First-principles data

Compound	Space group	Case	Functional	Result	measured
MnHgSSe	P3m1, No. 156	-	DFT-PBEsol	lattice parameter a 4.145 Å; unit-cell parameter c 6.701 Å; mass per unit volume 6.105 g/cm³; mean NN distance 2.445 Å; minimum atomic pair distance r_min 2.347 Å	-
Heusler FeCo₂Ge	-	-	DFT-PBEsol	lattice parameter a 5.648 Å; mass per unit volume 9.082 g/cm³; mean NN distance 2.446 Å; minimum atomic pair distance r_min 2.446 Å	a = 5.743 Å
GaAs	I-4m2, No. 119	biaxially strained by -3% in the (001) plane	DFT-PBEsol	lattice parameter a 3.883 Å; unit-cell parameter c 5.874 Å	-
trigonal Te	P3₁21, No. 152	-	PBE+D3(BJ)	lattice parameter a 4.314 Å; unit-cell parameter c 5.966 Å	a = 4.457, c = 5.929 Å (trigonal, 300 K)
AlGaAs₂	Cm, No. 8	Hg(Ga) (site 3 of 3), site fraction 1/9	DFT-PBEsol	lattice parameter a 14.98 Å; unit-cell parameter b 4.016 Å; unit-cell parameter c 9.617 Å; average of the 4 shortest interatomic distances from the doping site 2.593 Å; volumetric strain based on volume per atom 0.959 %	-
Hf₃Zr₂S₅Te₅	P3m1, No. 156	-	r²SCAN+D3(BJ)	lattice parameter a 3.790 Å; unit-cell parameter c 31.84 Å	-
HfFe₂	Fd-3m, No. 227	-	DFT-PBEsol	lattice parameter a 6.884 Å	a = 7.02 Å
Si3GeO8	R-3	Al substituting for Si, 1 in 6	DFT-PBEsol	lattice parameter a 6.494 Å; unit-cell parameter c 7.743 Å; average of the 6 shortest interatomic distances from the doping site 1.917 Å; volumetric strain based on volume per atom 1.658 %	-
ZrAlN₂	P-3m1, No. 164	-	DFT-PBE	lattice parameter a 3.017 Å; unit-cell parameter c 5.388 Å; mass per unit volume 5.715 g/cm³; mean NN distance 2.153 Å; average distance d_avg from Zr to the 6 nearest atoms 2.315 Å	-
MoSSe	P3m1, No. 156	-	PBE+D3(BJ)	lattice parameter a 3.210 Å; unit-cell parameter c 24.75 Å	MoSSe (P3m1): a = 3.25 Å (film, 1 layer, 13 K, STM height profile)
half-Heusler YPtSb	-	-	DFT-r2SCAN	lattice parameter a 6.585 Å	a = 6.532 Å (powder)
NiAs-type PdSb	-	Sn(Sb), site fraction 1/16	DFT (LDA)	lattice parameter a 4.061 Å; unit-cell parameter c 5.525 Å; average of the 6 shortest interatomic distances from the doping site 2.725 Å; volumetric strain based on volume per atom -0.303 %	-